DFT results

[DFT-PBEsol] Y₂C (yttrium carbide) [R3̄m], -3% biaxial strain in the (0001) plane: in-plane ρ0 × λ (⊥ c) = 13.63 10⁻¹⁶ Ω m², ρλ along the c-axis = 29.85 10⁻¹⁶ Ω m², total energy per atom referenced to zero strain = 24.50 meV per atom, ⟨σ∥⟩ (tension positive) = -6.142 GPa
[PET-OMAD-S (machine-learned potential)] intermetallic Ta₂Be [I4/mcm]: modulus of rigidity (Hill average) = 98.92 GPa, Hill-averaged Young's modulus = 249.1 GPa, elastic constant C11 = 282.2 GPa, elastic constant C12 = 93.53 GPa, elastic constant C13 = 135.5 GPa, elastic constant C33 = 258.5 GPa
[DFT-PBEsol] rutile GeO₂ [P4₂/mnm], started as rutile: unit-cell parameter a = 4.430 Å, c-axis length = 2.886 Å, mass density = 6.136 g cm⁻³, average distance from each atom to its closest neighbor = 1.885 Å, closest interatomic contact involving germanium = 1.885 Å; vs measured: a = 4.395, c = 2.859 Å (rutile), density = 6.239 g/cm³ (α, tetragonal, 293 K)
[DFT-PBE] AlInPAs [P3m1], +2.4% biaxial strain in the (0001) plane: calculated direct band gap = 1.084 eV
[PBE0@PBE] rhombohedral GeTe, +1% biaxial strain in the (0001) plane: calculated direct band gap = 1.550 eV
[DFT-PBEsol] intermetallic Mg₄RhAu₃ [Im3̄m]: mass density = 9.960 g cm⁻³, average distance from each atom to its closest neighbor = 2.777 Å, unit-cell parameter a = 6.413 Å, avg. distance from Rh to its 8 NNs = 2.777 Å, avg. distance from Au to its 8 NNs = 2.777 Å
[DFT-PBEsol] antifluorite Li2Te [Fm-3m], at 1.5 GPa: isotropic Poisson ratio (VRH) = 0.249, isotropic aggregate VP = 4.017 km/s, polycrystalline transverse sound velocity = 2.322 km/s, θD from the mean sound velocity = 277.1 K
[PET-OMAD-S (machine-learned potential)] CSi7 [P-4m2]: bulk elastic modulus = 105 GPa
[GW (G₀W₀@PBE)] Au₂S (gold sulfide) [Pn3̄m], +2% biaxial strain in the (001) plane, other dimensions held: calculated energy gap = 2.7 eV
[DFT-PBEsol] Na₃LiTe₂ (sodium lithium telluride) [Pn3̄m]: mean atomic volume = 30 Å^3/atom
[DFT-PBE] D022 Al₃Ta [I4/mmm]: density of electronic states g(E) within roughly 0.2 eV on either side of the Fermi level = 0.165 states/eV per atom, average vF = 3.443 10⁵ m/s
[PET-OMAD-S (machine-learned potential)] TaTi₂B₆ (tantalum titanium boride) [R3̄m]: bulk elastic modulus = 242 GPa
[DFT-PBEsol] α-LiFeO2-type InLiO₂: unit-cell parameter a = 4.339 Å, c-axis length = 9.269 Å, mass density = 5.852 g cm⁻³, average distance from each atom to its closest neighbor = 2.174 Å; vs measured: a = 4.312, c = 9.342 Å (single crystal, diffraction)
[PBE0@PBE] tetragonal SrC₂ [I4/mmm], -2% uniaxial strain along [110]: calculated energy gap = 3.6 eV
[PET-MAD-S 1.6+D3(BJ) (machine-learned potential)] Mg3STe2 [I-4m2]: softest optical mode frequency at q = 0 (negative if unstable) = 53.18 1/cm, mean κ_lat (T = 300 K) = 10.74 W m-1 K-1, κph(300 K) perpendicular to the c axis = 12.24 W m-1 K-1, κl,avg (300 K, no isotope scattering) = 11.31 W m-1 K-1
[MS2] cubic Li₃Sb, -0.8% biaxial strain in the (001) plane: me* = 0.36 m_e